Simulation summary

- orthorhombic SrSbSe$_2$Br (P2$_1$2$_1$2$_1$): r2SCAN+rVV10 magnetic moment 0.00 μB per atom
- rhombohedral NaAlTe$_2$ (R-3m): r2SCAN+rVV10 magnetic moment 0.00 μB per atom
- tetragonal Zr$_{11}$Ga$_5$ (I422): GGA-PBE density 6.79 g/cm³, energy above competing phases 82 meV/atom, cohesive energy 5.44 eV/atom, states at Fermi level 1.41 per eV per atom
- kyawthuite (BiSbO4) (C2/c): HSE calculated least direct gap 4.39 eV, density 8.25 g/cm³, energy above competing phases -68 meV/atom
- orthorhombic La$_3$Sb (Cmcm): r²SCAN formation energy -0.75 eV per atom
- tetragonal RaSrBi (I4/mmm): r2SCAN+rVV10 magnetic moment 0.00 μB per atom
- monoclinic NbOSBr (C2/m): r2SCAN+rVV10 calculated least direct gap 0.87 eV
- Na2BaO (P4/nmm): r2SCAN+rVV10 magnetic moment 0.00 μB per atom
- tetragonal VMoH$_4$ (P4/mmm), spin-unpolarized: r²SCAN volume 6.6 Å³ per atom
- Ba2CaTi3O9 (Cmm2): r²SCAN magnetic moment 0.00 μB per atom
- hexagonal BaPtBi (P6$_3$/mmc), wavelength: 633, thickness: 10: GGA-PBEsol least plasma energy over polarisations 1.52 eV, width of the clear window above the lowest plasmon 0.00 eV, reflectance at 633 nm 50 %, plasmonic quality −ε1/ε2 at 633 nm 0.08, lightness L* 73, redness a* -2
- tetragonal LuBi$_2$O$_4$Cl (P4/mmm): HSE calculated least direct gap 2.77 eV
- orthorhombic MgMnB$_4$ (Cmmm): GGA-PBE formation energy -0.27 eV per atom
- SrNb2O6 (C2/m): GGA-PBEsol volume 14.5 Å³ per atom; vs observed: SrNb2O6 (P21/c): volume 13.18 Å³/atom (diffraction)
- AgO (P21/c): r²SCAN electron effective mass 0.61 electron masses
- rhombohedral Nb$_2$OsIrSn$_2$ (R3m): r2SCAN with spin-orbit coupling mean spin splitting at the Fermi level in r2SCAN 66 meV
- tetragonal KAlSe$_2$ (I4/mcm), temperature: 300: Boltzmann equation in PET-MAD, on a structure that the potential relaxed and DFT didn't share of the lattice thermal conductivity that is tunnelling between modes at 300 K by the Boltzmann equation in a learned potential 6 %, share of the heat-carrying phonons' scattering that is by four-phonon collisions at 300 K by the Boltzmann equation in a learned potential 21 %, free path beyond which half of the heat is carried at 300 K by the Boltzmann equation in a learned potential 8.7 nm
- orthorhombic ThSn$_2$ (Cmcm), element: Sn: PBEsol, harmonic lowest optical phonon at Γ (negative if imaginary) by PBEsol 65 cm⁻¹, highest phonon at Γ without the LO shift by PBEsol 158 cm⁻¹, lowest phonon among the waves that double the cell (negative if imaginary) by PBEsol 40 cm⁻¹, most imaginary phonon (negative, or 0 if there is none) by PBEsol 0 cm⁻¹, top of the phonon spectrum by PBEsol 159 cm⁻¹, mean phonon frequency by PBEsol 102 cm⁻¹
- hexagonal LiZnSb: HSE (remark: without LO-TO splitting) highest zone-center phonon 259 cm⁻¹
- cubic PtIn$_6$Ga$_2$O$_8$ (Fm-3m): HSE calculated least direct gap 1.66 eV
- orthorhombic Cu$_2$SiTe$_3$ (Imm2): r²SCAN volume 26.0 Å³ per atom
- orthorhombic TiMoSn (Pnma), element: Sn: a learned potential, harmonic, on a structure that the potential relaxed and DFT didn't lowest optical phonon at Γ (negative if imaginary) by a learned potential 74 cm⁻¹, highest phonon at Γ without the LO shift by a learned potential 289 cm⁻¹, lowest phonon among the waves that double the cell (negative if imaginary) by a learned potential 44 cm⁻¹, most imaginary phonon (negative, or 0 if there is none) by a learned potential 0 cm⁻¹, top of the phonon spectrum by a learned potential 290 cm⁻¹, mean phonon frequency by a learned potential 179 cm⁻¹
- Ba2PbSb2 (Immm): r2SCAN+rVV10 share of sunlight that a flat surface absorbs 57 %, plasmonic quality −ε1/ε2 at 1550 nm 0.00, reflectance at 1550 nm 33 %, transmittance of daylight through a film 10 nm thick 38 %, contrast of the reflectance between polarisations at 1550 nm 29 points, ratio of the second-greatest to the greatest of the three principal plasma energies 0.66
- LiMgPdSb (F-43m): r²SCAN density 6.27 g/cm³, energy above competing phases 91 meV/atom, cohesive energy 3.09 eV/atom, states at Fermi level 0.10 per eV per atom
- cubic KBF$_4$ (F-43m): r²SCAN (remark: without LO-TO splitting) highest zone-center phonon 1073 cm⁻¹
- rhombohedral KYTe$_2$ (R-3m): r2SCAN+rVV10 volume 35.0 Å³ per atom
- cubic Sc$_2$Ru$_6$C (Fm-3m): r²SCAN mean absorption of a small sphere in water from 700 to 1350 nm 4.0 μm² per μm³, mean absorption of a small sphere in water from 400 to 700 nm 12.8 μm² per μm³
- trigonal Hg$_3$As$_2$O$_6$ (P-31m): r²SCAN volume 19.3 Å³ per atom
- LiSrTa2O6(OH) (Ama2): r²SCAN density 6.57 g/cm³, energy above competing phases 20 meV/atom, cohesive energy 6.31 eV/atom
- triclinic RaPt$_2$O$_4$ (P-1): r²SCAN (remark: the magnetic order is undecided) largest atomic moment 0.24 μB, magnetisation 0.03 T, size of the spin polarisation at Fermi level 43 %, lead of parallel spins over the best other order 10 meV per magnetic atom
- cubic CaCd$_3$ (Pm-3m), compare: unasked: BEEF-vdW formation energy in BEEF-vdW -0.256 eV per atom, spread of the formation energy over BEEF-vdW's ensemble 0.067 eV per atom; vs observed: CaCd3 (phase not stated): formation enthalpy -30 kcal/mol (298 K)
- monoclinic AgOCN (P2$_1$/m): HSE calculated least direct gap 4.61 eV